When cotunnite (PbCl2) in Pnma, orthorhombic (+2.4% equibiaxial strain in (010)) is calculated with DFT-PBEsol, the lattice constant a is 7.721 Å, the lattice constant b is 4.389 Å, the lattice constant c is 9.284 Å, the density is 5.871 g/cm³, the mean distance to the nearest neighbour is 2.842 Å and the shortest distance from Pb to its first shell of neighbours is 2.825 Å. Experiment gives PbCl2 (Pnma) a = 7.608, b = 4.525, c = 9.03 Å (on the paper's own axes). Experiment gives unstrained PbCl2 (cotunnite, Pnma) a density of 5.85 g/cm³.
When a two-dimensional crystal of NbReS4 (biaxial in-plane strain ε = +1.6%) is calculated with DFT-PBE, the mean distance to the nearest neighbour is 2.421 Å, the height between the outermost atoms is 3.161 Å, the shortest distance from Nb to its first shell of neighbours is 2.464 Å and the longest distance from Nb to its first shell of neighbours is 2.477 Å.
When Hg5S2Se2Te in C222 is calculated with DFT-PBE, the formation energy is -0.2 eV/atom.
We ran GW (G0W0@PBE) on YGaN2 in P-4m2 and found that its computed band gap is 1.0 eV.